Simulation summary

DFT-PBE run on Be2(BO3)F [R32] finished: V/N = 10 Å³ per atom [expt.: Be2(BO3)F (C2/c): volume 10.13 Å³/atom (diffraction)]
r2SCAN+U run on BaFe2O4 [I-4] finished: theoretical density = 4.30 g cm⁻³, E_hull (compound itself excluded from the hull) = 60 meV/atom [expt.: BaFe2O4 (hexagonal, P63/mmc): density 4.78 g/cm³ (298 K, X-ray)]
DFT (r2SCAN) run on ZrRhSi [Pnma] finished: calculated electronic band gap = 0.0 eV [expt.: band gap 0 eV (Co2P type, a metal, no gap)]
r2SCAN+U run on Sr4CoO5 [R-3m] finished: magnetization M = 0.0 Bohr magnetons per atom
DFT (r2SCAN) run on Mg2TcH7 [C2/c] finished: magnetization M = 0.0 Bohr magnetons per atom
r2SCAN+rVV10 run on Cs2MgHgF6 [P-3m1] finished: magnetization M = 0.0 Bohr magnetons per atom
r2SCAN+U run on KFeThO4 [P4/nmm] finished: theoretical density = 6.41 g cm⁻³
r2SCANh run on BaLu2ZnO5 [Imm2] finished: E_form = -3.1 eV atom⁻¹